DFT-r2SCAN run on V2Al (#63), +2% (010) biaxial strain finished: a-axis length = 4.335 Å, b = 9.145 Å, lattice parameter c = 4.245 Å, density = 5.086 g cm⁻³, mean NN distance = 2.567 Å, d_min(V–first shell) = 2.549 Å
r²SCAN+rVV10 run on ZrHfS3Te (#156), +0.5% (0001) biaxial strain finished: a-axis length = 3.743 Å, lattice parameter c = 12.40 Å, density = 5.445 g cm⁻³, mean NN distance = 2.613 Å, d_min(Zr–first shell) = 2.537 Å, longest Zr bond length in the first coordination shell = 2.537 Å
DFT-r2SCAN run on CaIrPd (#74) finished: a-axis length = 5.126 Å, b = 5.427 Å, lattice parameter c = 7.855 Å, density = 10.29 g cm⁻³, mean NN distance = 2.774 Å
DFT-r2SCAN run on MgScAu2Si2 (#187) finished: a-axis length = 4.190 Å, lattice parameter c = 6.894 Å, density = 8.226 g cm⁻³, mean NN distance = 2.596 Å
DFT-r2SCAN run on VSb2 (#140), -3% (110) biaxial strain finished: a-axis length = 6.525 Å, lattice parameter c = 5.409 Å, density = 8.502 g cm⁻³, mean NN distance = 2.773 Å, d_min(V–first shell) = 2.705 Å, longest V bond length in the first coordination shell = 2.845 Å [measured: unstrained VSb2 (CuAl2 type, I4/mcm): a = 6.555, c = 5.635 Å]
DFT-r2SCAN run on AcAg2BS4 (#23), -3.6% strain applied along the [100] axis finished: a-axis length = 6.347 Å, b = 6.659 Å, lattice parameter c = 7.562 Å, density = 6.046 g cm⁻³, mean NN distance = 2.234 Å, d_min(Ag–first shell) = 2.535 Å
DFT-r2SCAN run on ZnAlAsS (#160), -2.4% (0001) biaxial strain finished: a-axis length = 3.836 Å, lattice parameter c = 19.31 Å, density = 4.035 g cm⁻³, mean NN distance = 2.339 Å, d_min(S–first shell) = 2.301 Å, longest S bond length in the first coordination shell = 2.376 Å
DFT-r2SCAN run on Mg4Pt3AuGa2 (#5), +2% (001) biaxial strain finished: a-axis length = 9.043 Å, b = 5.591 Å, lattice parameter c = 8.178 Å, density = 9.346 g cm⁻³, mean NN distance = 2.614 Å, d_min(Mg–first shell) = 2.785 Å
r²SCAN+rVV10 run on SrPb2O2I2 (#12) finished: a-axis length = 13.42 Å, b = 4.102 Å, lattice parameter c = 8.702 Å, density = 6.635 g cm⁻³, mean NN distance = 2.556 Å, lattice parameter β (conventional cell) = 124.6 degrees
DFT-r2SCAN run on baddeleyite-type NbNO, +1% (010) biaxial strain finished: a-axis length = 5.032 Å, b = 5.007 Å, lattice parameter c = 5.248 Å, density = 6.265 g cm⁻³, mean NN distance = 2.005 Å, d_min(N–first shell) = 2.045 Å [measured: NbNO (P21/c): a = 4.97, b = 5.033, c = 5.193 Å (298 K, X-ray diffraction, on the paper's own axes)]
DFT-r2SCAN run on AlSiCN (#156), +2.4% (0001) biaxial strain finished: a-axis length = 3.165 Å, lattice parameter c = 4.979 Å, density = 3.118 g cm⁻³, mean NN distance = 1.863 Å, d_min(C–first shell) = 1.906 Å, longest C bond length in the first coordination shell = 2.012 Å
DFT-r2SCAN run on PdO2F (#20) (remark: doubtful: two programs disagree under PBEsol) finished: a-axis length = 5.637 Å